Computed values

Task: estimate the HSE06+D3 result for HI3 (P21/m, No. 11) (under 6 GPa).
Answer: longest distance from I to its first shell of neighbours 2.711 Å and change in volume -35.84 %

Q: What does DFT-PBEsol give for Co4TiZrSc2 (P4/mmm, No. 123) ((100) biaxial strain, ε = +2.4%)?
A: The density of states within about 0.2 eV of the Fermi level is 0.654 states/eV per atom, the spin polarisation near the Fermi level is 22.33 %, the largest spin moment on one atom is 0.734 μB, the energy relative to the unstrained cell is 11.33 meV/atom and the mean in-plane stress, positive in tension is 5.139 GPa.

Q: What does PBEsol+SOC give for Ni4PtCo2Mn (P4/mmm, No. 123)?
A: The net magnetic moment is 1.07 μB/atom.

Q: What does PBE0@PBE give for willemite-II trisilicon tetranitride (I-43d, No. 220)?
A: The computed smallest direct gap is 6.440 eV.
Experimentally, Si3N4 (Fd-3m) has a band gap of 5.05 eV.